Calculated properties

hexagonal BaMgPH (P63mc), (0001) in-plane biaxial strain of -3%; WC; strain energy: 14.15 meV/atom; direction-averaged in-plane stress σ_ip (positive for tension): -3.479 GPa
orthorhombic CoCu3Al2 (Cmmm); GGA-PBEsol; minimum optical phonon frequency ω_min at the Γ point (imaginary modes negative): 147.8 cm^-1
tetragonal Cd3SnSeTe3 (P4/mmm); GGA-PBEsol; density of electronic states g(E) within roughly 0.2 eV on either side of the Fermi level: 0.236 states/eV per atom; modulus of rigidity (Hill average): 24.08 GPa; VRH Young's modulus: 63.09 GPa; elastic tensor component C11: 83.05 GPa; elastic tensor component C12: 50.72 GPa; elastic tensor component C13: 29.21 GPa
ScZnIn2 (P4/mmm); WC; θ_D from elastic constants: 323.7 K
orthorhombic Pb3MgS4 (Amm2); GGA-PBEsol; minimum optical phonon frequency ω_min at the Γ point (imaginary modes negative): 20.71 cm^-1
tetragonal CoPt2Sn (P4/mmm); HSE (remark: not the ground state; doubtful: the run may have ended in a false, metastable or unconverged electronic or spin state); minimum optical phonon frequency ω_min at the Γ point (imaginary modes negative): 68.11 cm^-1
monoclinic In3AsS3 (Cm); MACE-MPA-0+D3(BJ) (machine-learned potential); bulk modulus B: 33 GPa
lithium niobite (LiNbO2), uniaxial ε_[11-20] = -3%, ε_⊥ = 0; r²SCAN+D3(BJ)-ATM; strain energy: 13.04 meV/atom; uniaxial normal stress (compression negative): -15.26 GPa
monoclinic Sn4PbGeS2Te4 (Cm); HSE (remark: doubtful: it includes the strain energy of another functional's geometry); Sn2GeSTe2–Sn2PbSTe2 mixing energy (P3m1 endmembers as reference): -6.542 meV/atom
triclinic ordered Si2.25Ge0.75N4 (P1); r²SCAN; effective mass of electrons: 0.50 m_0
Ir3Zn (P-6m2); r²SCAN+rVV10; theoretical bandgap energy: 0.00 eV
trigonal AgInSe2 (P3m1); HISS; theoretical bandgap energy: 0.00 eV; vs expt.: AgInSe2 (I-42d): band gap = 1.2 eV (polycrystal, 295 K, optical transmittance)
tetragonal AgCu2SbSe4 (I-42m); GGA-PBEsol; bulk modulus B: 64 GPa
ZrAu4 (I4/m); DFT-LDA; density of electronic states g(E) within roughly 0.2 eV on either side of the Fermi level: 0.388 states/eV per atom
tetragonal ZrNiCuSi2 (I-4m2), uniaxial strain ∥ [100]: +1.2%; SOGGA; theoretical bandgap energy: 0.00 eV
tetragonal PtPd2Au (P4/mmm); HSE; bulk modulus B: 190 GPa